Calculated properties

B2 RuTa (space group Pm-3m) was studied in PW91, where its DOS near EF (about ±0.2 eV) equals 1.566 states/eV per atom and its average vF equals 3.333 10⁵ m/s.
HfNbN2 (space group C2/m) (+1.2% uniaxial strain along [100]) was studied in DFT-PBE, where its volume per atom equals 11.3 Å³/atom.
Ti10CuSn6 (space group P-31m) (+1.5% [1-100]/[11-20] shear strain) was studied in DFT-PBEsol, where its DOS near EF (about ±0.4 eV) equals 0.971 states/eV per atom, its strain energy equals 0.447 meV atom⁻¹ and its shear stress component equals 0.592 GPa.
Within GFN1-xTB (tight binding), CuAu-I Ga0.5Al0.5As is found to have a relative energy E_rel (reference: Cm structure) of -12.38 meV atom⁻¹.
Within DFT-PBE, ordered Ge0.5Si0.5O2 (space group Cc) (biaxially strained by +0.8% in the (001) plane) (remark: doubtful) is found to have an average distance from each atom to its closest neighbor of 1.663 Å and a largest O–ligand distance in the first coordination shell of 1.772 Å.
Within DFT-PBEsol, Fe3Se4 (space group C2/m) (biaxially strained by +1.6% in the (010) plane) is found to have a net spin moment of 0.59 Bohr magnetons per atom. Experimentally, unstrained Fe3Se4 (C2/m) has a saturation moment per atom of 0.1671 μB (powder, experimental value quoted from Tewari 2020).
Within DFT-r2SCAN, ordered Sn0.125Si0.875C (space group P3m1) (biaxially strained by +1.6% in the (0001) plane) is found to have a volume per atom of 11.3 Å³/atom.
Within r²SCAN+rVV10, Sn2AsBr (space group Amm2) (pressurized to 0.5 GPa) (remark: doubtful) is found to have a DOS near EF (about ±0.2 eV) of 0.096 states/eV per atom.
MgCu2-type SrAl2 was studied in SevenNet-l3i5 (machine-learned potential), where its volume per atom equals 23.7 Å³/atom.
rock-salt CdS (space group Fm-3m) was studied in WC, where its volume per atom equals 19.6 Å³/atom. Experiment gives CdS (F-43m) a volume of 24.81 Å³/atom (diffraction).
tetragonal BaTiO3 was studied in DFT-PBE, where its formation energy per atom equals -3.10 eV per atom. When it is measured, the formation enthalpy is -1659.8 kJ/mol (298 K).
thorianite (ThO2) (biaxially strained by -1% in the (001) plane) was studied in DFT (LDA), where its computed E_gap equals 4.34 eV. As measured, unstrained ThO2 (Fm-3m) has a band gap of 5.75 eV.